Computed values

In the lab, Sr (Fm-3m) shows a volume of 56.32 Å³/atom (diffraction). PET-OMat-S (machine-learned potential) gives Sr (Fm-3m) an atomic volume of 54.9 Å^3/atom.
r2SCAN+D3(BJ) predicts that Ag4LaTh (#191) (1/1 superlattice) has an atomic volume of 23.1 Å^3/atom.
PET-OMat-S (machine-learned potential) gives Pt2NiPdGe4 (Pm) (2 + 2 superlattice) an atomic volume of 16.0 Å^3/atom.
DFT-PBEsol gives N2SiZn (#156) an atomic volume of 10.5 Å^3/atom.
DFT-PBEsol gives GeNi2SiTi2 (#160) (1/1 superlattice) an atomic volume of 14.3 Å^3/atom.
PET-OMat-S (machine-learned potential) predicts that Al2AsP (#115) has an atomic volume of 22.2 Å^3/atom.
Experiment gives AlAs (F-43m) a volume of 22.67 Å³/atom (diffraction). GFN1-xTB (tight binding) gives WZ AlAs an atomic volume of 21.7 Å^3/atom.
PET-OMAD-S (machine-learned potential) gives HfMoN2 (P-3m1) an atomic volume of 10.7 Å^3/atom.
GFN1-xTB (tight binding) gives AlAsGaP (#25) (1/1 superlattice) an atomic volume of 22.2 Å^3/atom.
MACE-MPA-0 (machine-learned potential) gives Ga3PAs2 (I-4m2) an atomic volume of 22.7 Å^3/atom.
DFT-PBE predicts that Si4TaTiZr2 (#6) (2/2 superlattice) has an atomic volume of 16.4 Å^3/atom.
PET-MAD-S 1.6 (machine-learned potential) predicts that Ga2InPSb2 (#156) has an atomic volume of 27.7 Å^3/atom.
MACE-MPA-0 (machine-learned potential) gives EuGe2 (#191) an atomic volume of 24.2 Å^3/atom.
PET-OMat-S+D3(BJ) (machine-learned potential) gives MoS2Se2W (#156) (2/2 superlattice) an atomic volume of 18.7 Å^3/atom.
PET-MAD-S 1.6 (machine-learned potential) predicts that PtSeTe (P3m1) (remark: doubtful: it relaxed to a cell whose proportions differ from the given one's by over 8%) has an atomic volume of 24.1 Å^3/atom.
DFT-PBEsol gives Sc2AlN3 (I4/mmm) an atomic volume of 10.4 Å^3/atom.